Computed values

SrTa4O11 (space group P6322) by r²SCAN, of the electrons alone, at long wavelengths → RI 2.185, optical birefringence 0.062
Lu4RuOs (space group Cmmm) by a search for other structures (r²SCAN, from learned potentials' guesses) → energy of the lowest competing structure found in a search relative to this crystal 0.0 meV/atom
HfTiSi₂ (space group Amm2, orthorhombic) by LDA → net magnetic moment μ 0.00 μB/atom
Na2LiBP2 (space group P21/c) by r²SCAN+rVV10 → theoretical density 1.74 g/cm^3, decomposition energy (negative if stable) 55 meV/atom, crystal binding energy relative to isolated atoms 3.38 eV/atom
Cs2HfI6 (space group Fm-3m) by r²SCAN+rVV10 → net magnetic moment μ 0.00 μB/atom
KNi3InS2 (space group R-3m) by r²SCAN → maximum local magnetic moment 0.30 μ_B, magnetization 0.00 T, absolute spin polarisation at the Fermi level 29 %, ferromagnetic stabilization energy relative to the lowest competing magnetic order 8.8 meV per magnetic atom
rhombohedral double perovskite Ba₂BiTaO₆ by HSE06 → calculated VBM–CBM gap 3.58 eV [lab value: Ba2BiTaO6 (R-3): band gap 3.2 eV (film, 40 nm, optical absorption)]
Ba₂OsN₄ (space group P2₁/m, monoclinic), temperature: 300 by r²SCAN → max. principal κ_L (300 K, BTE, r2SCAN) 1.21 W/(m K), lowest directional κ_L at room temperature (r2SCAN, phonon BTE) 0.85 W/(m K), ratio of maximum to minimum directional lattice thermal conductivity at room temperature from the Boltzmann transport equation with the r2SCAN functional 1.43, mean κ_lat at room temperature with no phonon–isotope scattering (r2SCAN phonon BTE) 1.08 W/(m K), mode-averaged phonon linewidth normalized by frequency at room temperature with the r2SCAN meta-GGA 4.5 %, proportion of the phonon thermal conductivity due to interband tunnelling at room temperature in r2SCAN 15 %
Lu(BF4)F2 (space group P-42m) by r²SCAN → net magnetic moment μ 0.00 μB/atom
tribasic sodium phosphate (space group R3c, rhombohedral) by r²SCAN → high-frequency dielectric constant 2.26, wavenumber of the softest optical phonon 41 cm⁻¹, ω_max(Γ) with LO–TO splitting 1088 cm⁻¹, dielectric factor 1/ε∞ − 1/ε0 in the Fröhlich coupling 0.303
RbWN₂ (space group Fd3̄m, cubic) by PBEsol → theoretical density 6.06 g/cm^3, N(E_F) 0.43 per eV per atom
GaBiPo (space group R-3m) by HSE06 with spin-orbit coupling → SOC-included electronic gap at the HSE06 level 0.00 eV, topological gap (HSE06) 0.00 eV
KNi₃PbS₂ (space group R3̄m, rhombohedral) by the learned potential PET-OMATPES, at its own relaxed structure and not DFT's → V_0 (MLIP-relaxed structure) 21.08 Å³/atom, ML-potential energy of formation for structures optimised with the same potential -0.499 eV/atom, formation energy with respect to competing phases, with relaxations and energies from the same ML interatomic potential 76 meV/atom
Tl₅Se₂Br (space group I4/mcm, tetragonal) by r²SCAN+rVV10 → m_e* 0.24 mₑ
Cs₂TiNiH₆ (space group P4/mmm, tetragonal) by r²SCAN+rVV10, from the optical spectrum → conduction-electron plasma energy 3.14 eV
Na₅NbO₅ (space group C2/c, monoclinic) by r²SCAN → m_e* 0.58 mₑ
RbCuSe (space group Cmcm, orthorhombic) by r²SCAN+rVV10 → net magnetic moment μ 0.00 μB/atom
Ba₂RhO₄ (space group I4/mmm, tetragonal) by PBEsol → heat of formation -2.02 eV/atom
CsRb(N₃)₂ (space group R3̄m, rhombohedral) by r²SCAN → volume 25.7 Å³/atom
rubidium monoxide (space group Pnma, orthorhombic) by an optimally tuned hybrid with spin-orbit coupling → calculated VBM–CBM gap 4.22 eV
Mo6SiP8 (space group P31m) by r²SCAN → volume 15.6 Å³/atom
HfBeB (space group P-6m2) by PBE → heat of formation -0.61 eV/atom
Pd3Be (space group I-42m) by r²SCAN → transport spin polarisation P_t (negative for minority spin) 0.0 %, minimum plasma frequency over all directions 3.26 eV, intraband plasma frequency maximised over crystal directions 3.38 eV, resistivity scaling figure of merit ρ_0 × λ 22.3 10⁻¹⁶ Ω m², resistivity–mean free path product along the most favorable axis 18.9 10⁻¹⁶ Ω m², resistivity scaling figure of merit ρ_0 × λ (worst axis) 24.6 10⁻¹⁶ Ω m²
SrCd2As2 (space group P-3m1) by Boltzmann equation in r²SCAN+rVV10 → direction-averaged lattice thermal conductivity κ_L at room temperature from dispersion-corrected r2SCAN 3.24 W/(m K)
Ba3CaPt2 (space group R3m) by r²SCAN → heat of formation -0.70 eV/atom
3R-molybdenum disulphide by a calculation of effective masses (r²SCAN on HSE06+D3's structure, without spin-orbit coupling) → direction-averaged hole mass 0.65 mₑ, electron density-of-states effective mass 1.97 mₑ, m*_e along the lightest axis 0.48 mₑ, largest principal value of the conduction-band effective mass tensor 0.69 mₑ, vertical energy gap from the conduction band edge to the next band up 1.13 eV, valence-band DOS effective mass 0.65 mₑ [lab value: MoS2 (2H, P63/mmc): hole mass 0.8 m_e (in the basal plane, 20 K, ARPES); MoS2 (P63/mmc): electron mass 0.85 m_e (approximate, electron-doped surface layer, density of order 1e13 cm-2, ARPES)]
RbCuO₂ (space group Cmcm, orthorhombic) by r²SCAN → theoretical density 3.87 g/cm^3, decomposition energy (negative if stable) -79 meV/atom, crystal binding energy relative to isolated atoms 3.72 eV/atom
sodium antimony disulfide (space group R3̄m, rhombohedral) by PBEsol → calculated VBM–CBM gap 0.89 eV [lab value: NaSbS2 (C2/c): optical gap 1.73 eV (at room temperature, by diffuse reflectance, on a powder)]
In3P2SCl (space group Pmn21) by HSE06 → calculated lowest direct bandgap 1.75 eV
Ti₄InB₄C (space group R3m, rhombohedral) by r²SCAN → net magnetic moment μ 0.00 μB/atom
TlI₂ (space group P1̄, triclinic) by r²SCAN → high-frequency dielectric constant 8.29
SrGeOSe2 (space group P212121) by HSE06 → calculated lowest direct bandgap 3.44 eV [lab value: band gap 3.16 eV (UV-vis diffuse reflectance)]